Simulation summary

At the MACE-MPA-0 (machine-learned potential) level, TaNiGe in P4/nmm shows a volume of 15.7 Å³/atom. At the PBEsol+D3 level, NaLiSO in #156 shows a volume of 15.9 Å³/atom. At the GGA-PBEsol level, Ba2PCl in #166 ((10-10) biaxial strain, ε = -1.5%) shows a volume of 33.3 Å³/atom. Measurements on unstrained Ba2PCl (R-3m) find a volume of 35.15 Å³/atom (diffraction). According to MACE-MPA-0 (machine-learned potential), Ni6InAs in #123 ((001) biaxial strain, ε = -1.5%) has a volume of 12.1 Å³/atom. At the GGA-PBE level, ordered Mg0.4Zn0.6O in #160 shows a volume of 12.4 Å³/atom. According to MACE-MPA-0 (machine-learned potential), TiSn in #186 has a volume of 24.1 Å³/atom. According to LDA, Pb3ZrTi2O9 in #25 has a volume of 12.9 Å³/atom. At the r²SCAN level, TaWC2 in #156 shows a volume of 13.4 Å³/atom. According to GGA-PBEsol, La2Sb in #139 has a volume of 31.3 Å³/atom. Measurements on it find a volume of 32.32 Å³/atom (diffraction). According to CHGNet 0.3.0+D3(BJ) (machine-learned potential), PbSiC2 in #160 ((0001) biaxial strain, ε = -1%) has a volume of 13.6 Å³/atom. According to PBE+D3(BJ), stannite Cu2ZnGeSe4 in I-42m has a volume of 21.9 Å³/atom. Measurements on Cu2ZnGeSe4 (I-42m) find a volume of 21.73 Å³/atom (diffraction). At the GGA-PBEsol level, W2MoSi6 in #21 shows a volume of 13.3 Å³/atom. According to LDA, CdI2-type stannic selenide (-2.25% strain applied along the [1-100] axis) has a volume of 24.3 Å³/atom. In experiments on unstrained SnSe2 (P-3m1), the volume is 25.64 Å³/atom (diffraction). According to r²SCAN, silver subfluoride (Ag2F) has a volume of 14.8 Å³/atom. Experimentally, it has a volume of 14.56 Å³/atom (diffraction). According to GGA-PBE, HfZrTi2O8 in Pm (+1% uniaxial strain along [001]) has a volume of 19.0 Å³/atom. At the GGA-PBE level, B2 MnV shows a volume of 11.9 Å³/atom. Experiment gives it a volume of 12.19 Å³/atom (diffraction). According to GGA-PBEsol, VTi3Si8 in Pmm2 has a volume of 13.6 Å³/atom. According to SevenNet-l3i5 (machine-learned potential), Sr2FeBiO6 in P4/mmm has a volume of 14.1 Å³/atom. According to r2SCAN+D3(BJ), CaZn2As2 in #164 has a volume of 20.4 Å³/atom. In the lab, it shows a volume of 21.03 Å³/atom (diffraction). At the MACE-MPA-0 (machine-learned potential) level, NiFe in #166 shows a volume of 11.5 Å³/atom. When NiFe (P4/mmm) is measured, the volume is 11.49 Å³/atom (diffraction). At the GGA-PBEsol level, HfZr2NbSi4 in #25 shows a volume of 16.9 Å³/atom. According to PET-OMAD-S (machine-learned potential), InSbPAs in Pmm2 has a volume of 22.2 Å³/atom. According to GGA-PBEsol, Nb3VC2N2 in #156 has a volume of 10.4 Å³/atom. At the GGA-PBEsol level, ZrTaNb2N4 in #25 ((001) biaxial strain, ε = -1.2%) shows a volume of 10.6 Å³/atom. At the PET-OMAD-S+D3(BJ) (machine-learned potential) level, Sb2SeTe2 in #160 shows a volume of 27.8 Å³/atom. Measurements on Sb2SeTe2 (R-3m) find a volume of 30.32 Å³/atom (302 K, diffraction). According to GGA-PBEsol, dimanganese phosphide in #189 has a volume of 11.1 Å³/atom. Experimentally, Mn2P (P-62m) has a volume of 12.26 Å³/atom (diffraction). According to GGA-PBE, Li2YTe2F in Cmmm has a volume of 27.3 Å³/atom. According to SevenNet-0 (machine-learned potential), Zr10Al3Sb3 in #189 has a volume of 22.0 Å³/atom. At the MACE-MPA-0 (machine-learned potential) level, alpha-quartz SiO2 in P3221 shows a volume of 13.4 Å³/atom. In experiments on it, the volume is 12.55 Å³/atom (diffraction). According to GGA-PBE, Ag2CoAl in #225 has a volume of 15.2 Å³/atom. According to SevenNet-l3i5 (machine-learned potential), Mg2PBr in #156 ((0001) biaxial strain, ε = -1.2%) has a volume of 22.7 Å³/atom. According to GGA-PBE, Cr3As2Sb in Pm has a volume of 17.3 Å³/atom.